Simulation summary

B3LYP run on Li2BaMnV2O8 (P-3, No. 147), Vac_Li (q = 0), periodic cell with 42 atoms finished: calculated widest gap near the Fermi level = 2.345 eV, calculated gap between filled and empty levels = 0.598 eV, net spin moment of the cell = 14 μB, largest spin moment on one atom = 4.030 μB
TM run on MgPb4S5 (Immm) finished: calculated widest gap near the Fermi level = 0.501 eV, calculated gap between filled and empty levels = 0.501 eV
DFT (r2SCAN) run on InSiTe3, Ga_In in a sheet, site fraction 1/6 finished: calculated widest gap near the Fermi level = 0.901 eV, calculated gap between filled and empty levels = 0.901 eV
DFT-LDA run on BaAu2O2 (I41/amd, No. 141), V_O (q = 0), periodic cell with 30 atoms finished: calculated widest gap near the Fermi level = 1.543 eV, calculated gap between filled and empty levels = 1.543 eV
DFT (PBEsol) run on ordered Cd0.5Zn0.5Se (I-42d, No. 122), Se_i (q = 0), periodic cell with 32 atoms finished: calculated widest gap near the Fermi level = 0.505 eV, calculated gap between filled and empty levels = 0.505 eV [observed: undoped Cd0.5Zn0.5Se (alloy, F-43m): band gap = 2.1 eV (experimental value quoted from Adachi's 2009 compilation)]
WC run on Li3CuCl4 (R3m, No. 160), V_Cu (q = 0), periodic cell with 32 atoms (remark: doubtful: the moment doesn't fit the electron count, so bands are partly filled on this k-mesh) finished: calculated widest gap near the Fermi level = 3.234 eV, calculated gap between filled and empty levels = 0.000 eV
hybrid DFT (HSE06) run on ZrS2I2, Te_S (site 2 of 2) in a sheet, site fraction 1/12 finished: calculated widest gap near the Fermi level = 2.098 eV, calculated gap between filled and empty levels = 2.098 eV
optB88-vdW run on Hf3SiO8 (P-43m, No. 215), V_O (q = 0) (3-fold site), periodic cell with 48 atoms finished: calculated widest gap near the Fermi level = 2.441 eV, calculated gap between filled and empty levels = 1.634 eV
HISS+SOC run on NaSnBr3, Cl_Br (next to 3 Na and 3 Sn) in a sheet, site fraction 1/12 finished: calculated widest gap near the Fermi level = 3.259 eV, calculated gap between filled and empty levels = 3.259 eV
hybrid DFT (HSE06) run on stannite-type Cu2CdSnTe4, Se_Cd, site fraction 1/4 finished: calculated widest gap near the Fermi level = 0.854 eV, calculated gap between filled and empty levels = 0.854 eV
PBEsol+U run on ordered Hf0.75Ti0.25O2 (P-43m, No. 215), Hf_i (q = 0), periodic cell with 24 atoms finished: calculated widest gap near the Fermi level = 2.501 eV, calculated gap between filled and empty levels = 0.584 eV
hybrid DFT (HSE06) run on chalcopyrite MgSiAs2, Ga_Mg, site fraction 1/16 finished: calculated widest gap near the Fermi level = 1.694 eV, calculated gap between filled and empty levels = 0.000 eV [observed: undoped MgSiAs2 (I-42d): optical gap = 1.83 eV (at an unstated temperature)]
HISS run on Al2Te3 (I41md, No. 109) finished: calculated widest gap near the Fermi level = 2.745 eV, calculated gap between filled and empty levels = 2.745 eV [observed: Al2Te3 (hexagonal, P63mc): band gap = 2.3 eV]
hybrid DFT (HSE06) run on MgZn5S5Te (P3m1, No. 156), S_Te (q = 0), periodic cell with 48 atoms finished: calculated widest gap near the Fermi level = 1.615 eV, calculated gap between filled and empty levels = 1.615 eV
HSE12 run on Cd2Zn2S3Se (Amm2, No. 38), Hg_Zn, site fraction 1/8 finished: calculated widest gap near the Fermi level = 2.240 eV, calculated gap between filled and empty levels = 2.240 eV
hybrid DFT (HSE06) run on Pb3SSeTe (C2/m, No. 12), P_S, site fraction 1/6 finished: calculated widest gap near the Fermi level = 0.725 eV, calculated gap between filled and empty levels = 0.000 eV
GW (G₀W₀@r²SCAN) run on Ga2Se2Te (I41md, No. 109) finished: calculated widest gap near the Fermi level = 2.961 eV, calculated gap between filled and empty levels = 2.961 eV
r²SCAN+rVV10 run on MoSSe (P3m1, No. 156) finished: calculated widest gap near the Fermi level = 0.627 eV, calculated gap between filled and empty levels = 0.627 eV [observed: MoSSe (Janus 1H monolayer, P3m1): optical gap = 1.75 eV (monolayer, 77 K, photoluminescence)]
hybrid DFT (HSE06) run on CdO (I4/mcm, No. 140) finished: calculated widest gap near the Fermi level = 1.013 eV, calculated gap between filled and empty levels = 1.013 eV [observed: CdO (Fm-3m): optical gap = 2.1 eV (mostly optical values, may exceed electronic gap)]
hybrid DFT (HSE06) run on Cs2NaFeBr6 (I4/mmm, No. 139), Ba_Cs, site fraction 1/6 (remark: not the ground state; doubtful: the cell's symmetry or starting geometry may have kept it from a lower structure) finished: calculated widest gap near the Fermi level = 1.072 eV, calculated gap between filled and empty levels = 0.000 eV
GFN1-xTB (tight binding) run on B4P2AsSb (P-4m2), Te substituting for As, 1 in 8 finished: calculated widest gap near the Fermi level = 1.284 eV, calculated gap between filled and empty levels = 0.000 eV
LC-ωPBE run on ordered HgSe0.5Te0.5 (R3m, No. 160), Cd_Hg (next to 4 Te), site fraction 1/16 finished: calculated widest gap near the Fermi level = 3.716 eV, calculated gap between filled and empty levels = 3.716 eV
r²SCAN+D3(BJ) run on Sb2SeTe2 (P21/m, No. 11), V_Se (q = 0), periodic cell with 40 atoms finished: calculated widest gap near the Fermi level = 0.293 eV, calculated gap between filled and empty levels = 0.293 eV [observed: undoped Sb2SeTe2 (R-3m): band gap = 0.34 eV (296 K, optical transmission)]
hybrid DFT (HSE06) run on beta-Al2TiO5 (Cmcm, No. 63), Zn_Ti, site fraction 1/6 (remark: doubtful: the moment doesn't fit the electron count, so bands are partly filled on this k-mesh) finished: calculated widest gap near the Fermi level = 3.358 eV, calculated gap between filled and empty levels = 0.000 eV, net spin moment of the cell = 1 μB, largest spin moment on one atom = 0.204 μB